SevenNet-l3i5 (machine-learned potential) run on monoclinic Ba2Bi2O2Se3 (C2/m, monoclinic) finished: volume = 27.5 Å3/atom [measured: Ba2Bi2O2Se3 (P21/c): volume = 26.45 Å³/atom (295 K, diffraction)]
PET-OMat-S (machine-learned potential) run on tetragonal BeNa2S4Sn (I-4, tetragonal) finished: lowest Γ-point phonon frequency excluding acoustic modes (imaginary reported as negative) = 94.29 cm⁻¹
r2SCAN run on Cd2ZnSe3 (P3m1) (remark: without LO-TO splitting) finished: top zone-centre optical mode = 219 cm⁻¹
rVV10 run on rhombohedral GeSb2Te4 (R3m, rhombohedral), sheared by +1.5% between the [1-100] and [0001] axes finished: ΔE vs. the undeformed cell = 0.264 meV atom⁻¹, shearing stress (τ) = 0.176 GPa